Ca5Sb2As (Pnma) by r²SCAN+rVV10 -> ΔH_f -1.3 eV per atom
tetragonal Cu2InSm2 (P4/mbm) by DFT (r2SCAN) -> ΔH_f -0.4 eV per atom
ZrTi2Cu (Immm) by DFT (r2SCAN) -> ΔH_f 0.0 eV per atom
Magnéli phase V5O9 (P-1) by r²SCAN0 -> ΔH_f -2.9 eV per atom; vs expt.: formation enthalpy -3393 kJ/mol (powder, 298.15 K, combustion calorimetry)
orthorhombic Cl3FrMnO2 (Pcca) by r²SCAN+U+rVV10 -> ΔH_f -1.3 eV per atom
monoclinic CLaY (C2/m) by r²SCAN+rVV10 -> ΔH_f -0.3 eV per atom
orthorhombic CaCo2In5 (Immm) by DFT (r2SCAN) -> ΔH_f -0.1 eV per atom
Li2IrO3 (P-1) by DFT (r2SCAN) -> ΔH_f -1.6 eV per atom
rutile O2Ti (P42/mnm) by r²SCAN0 -> ΔH_f -3.4 eV per atom; vs expt.: formation enthalpy -943.9 kJ/mol, or -3.261 eV/atom (298 K, CODATA review of thermochemical data)
orthorhombic B2Co5Sm2 (Cmcm) by DFT (r2SCAN) -> ΔH_f -0.2 eV per atom
monoclinic Cl6LiNpRb2 (C2/m) by r²SCAN+rVV10 -> ΔH_f -2.4 eV per atom
ZnRh1.5V0.5O4 (Fd-3m), random mixed crystal by r²SCAN+U -> ΔH_f -1.5 eV per atom